ZrV$_4$W (space group F$\bar{4}$3m, #216) | optB88-vdW | density of electronic states g(E) within roughly 0.2 eV on either side of the Fermi level: 1.452 states/eV per atom
SrNiAgZn (space group R3m, #160) | r2SCAN+rVV10 | volume: 21 Å3/atom
CuCd$_2$GaS$_4$ (space group I$\bar{4}$, #82), cell parameters taken from CuHg$_2$GaS$_4$ | DFT-HSE06 | calculated band gap: 1.8 eV
SrGe$_2$Br$_6$ (space group C2/m, #12) | DD-RSH-CAM | calculated direct band gap: 4.186 eV
Zr$_5$AlC$_2$ (space group P$\bar{6}$m2, #187) | DFT-PBEsol | density of electronic states g(E) within roughly 0.2 eV on either side of the Fermi level: 0.432 states/eV per atom | Hill-averaged shear modulus G$_H$: 77.95 GPa | Hill-averaged Young's modulus: 194.0 GPa | single-crystal elastic constant C11: 256.8 GPa | single-crystal elastic constant C12: 78.88 GPa | single-crystal elastic constant C13: 64.29 GPa
PtAg3 (space group Pm-3m) | DFT (LDA) | density of electronic states g(E) within roughly 0.2 eV on either side of the Fermi level: 0.343 states/eV per atom | average Fermi velocity: 8.426 10⁵ m/s
Hf$_2$CrIn (space group P4/mmm, #123), +2.4% axial strain in the [100] direction | r2SCAN+rVV10 | volume: 19 Å3/atom
HfAu$_4$ (space group I4/m, #87) | DFT-r2SCAN (remark: without LO-TO splitting) | maximum zone-center phonon frequency (no LO-TO splitting): 137 cm-1
SrAg$_2$Se$_2$ (space group P$\bar{3}$m1, #164), cell parameters taken from SrAg$_2$S$_2$ | DFT-HSE06 | calculated direct band gap: 1.660 eV
Au$_2$GeS$_3$ (space group Cc, #9) | DFT-HSE06 | calculated direct band gap: 1.716 eV | hole effective mass (harmonic mean over directions): 0.572 m₀
Mo$_3$Al$_2$Cu$_3$ (space group P$\bar{4}$m2, #115) | DFT-PBEsol | density of electronic states g(E) within roughly 0.2 eV on either side of the Fermi level: 0.611 states/eV per atom
Ga$_2$SbSe (space group C2/m, #12) | SG4 | volume: 21 Å3/atom
Cu$_2$CdPbS$_2$Se$_2$ (space group Fmm2, #42) | DFT-PBEsol | volume: 23 Å3/atom
YMn2Si2 (space group I4/mmm) | DFT-PBEsol | enthalpy of formation: -0.7 eV atom⁻¹
monoclinic ScOF (space group P2$_1$/c, #14) | DFT-r2SCAN | wavenumber of the lowest-lying optical phonon at the Brillouin zone centre (negative if imaginary): 87.67 cm-1 | average ε$_∞$: 3.509 | directionally averaged long-wavelength refractive index: 1.873
Ag$_2$CO$_3$ (space group P2$_1$/m, #11) | DFT-HSE06 | calculated direct band gap: 2.700 eV
W$_2$CuGa (space group Pmmm, #47) | PET-MAD-S 1.6 (machine-learned potential) | volume: 14 Å3/atom
MnCaSe$_2$ (space group R$\bar{3}$m, #166) | MACE-MPA-0 (machine-learned potential) (remark: not the ground state) | enthalpy of formation: -1.2 eV atom⁻¹
HgZn$_4$SSe$_4$ (space group R3m, #160), ε$_{biax}$ = +1% in the (10$\bar{1}$0) plane, all other strains zero | DFT-r2SCAN | strain-induced change in total energy: 2.155 meV/atom | mean in-plane stress (negative in compression): 1.446 GPa
LaPdGaSn (space group R3m) | PET-OMAD-S (machine-learned potential) | enthalpy of formation: -0.8 eV atom⁻¹
VNiGa (space group I4mm) | DFT-PBEsol (remark: without LO-TO splitting) | maximum zone-center phonon frequency (no LO-TO splitting): 268 cm-1
ScInAl$_2$N$_4$ (space group P2/m, #10), under biaxial strain of +2% in the (001) plane | M06 | calculated direct band gap: 3.712 eV
MgIn2HfO6 (space group R3) | EV93 | CBM effective mass: 0.35 m₀
hexagonal diamond Si (space group P6$_3$/mmc, #194), under biaxial strain of +1% in the (11$\bar{2}$0) plane | PET-OMAD-S (machine-learned potential) | wavenumber of the lowest-lying optical phonon at the Brillouin zone centre (negative if imaginary): 90.18 cm-1
NaF (space group I4/mmm, #139) | r2SCAN+rVV10 (remark: doubtful: two programs disagree under rVV10) | volume: 16 Å3/atom [lab value: NaF (Fm-3m): volume = 12.49 Å³/atom (341 K, diffraction)]
Al$_3$PAs$_2$ (space group P6$_3$mc, #186) | GFN1-xTB (tight binding) | bulk modulus: 68 GPa
beta-TeO$_3$, under biaxial strain of -3% in the (0001) plane | DFT-PBEsol (remark: without LO-TO splitting) | maximum zone-center phonon frequency (no LO-TO splitting): 804 cm-1
CrCoNi2 (space group P4/mmm) | DFT-PBEsol (remark: doubtful) | polycrystalline P-wave velocity: 6.709 km s⁻¹ | v$_t$ (polycrystal): 3.822 km s⁻¹ | Debye temperature derived from elastic moduli: 576.9 K
SnTe$_3$ (space group P4/mmm, #123) | MS-PBEl | volume: 32 Å3/atom
TiAgAl$_5$ (space group P4/mmm, #123) | DFT-HSE06 | density of electronic states g(E) within roughly 0.2 eV on either side of the Fermi level: 0.291 states/eV per atom
Ru$_2$GaP (space group P4/mmm, #123) | PET-MAD-S 1.6 (machine-learned potential) | wavenumber of the lowest-lying optical phonon at the Brillouin zone centre (negative if imaginary): 85.71 cm-1
NbSe2IBr (space group P-1) | DD-PBE0 | calculated direct band gap: 1.928 eV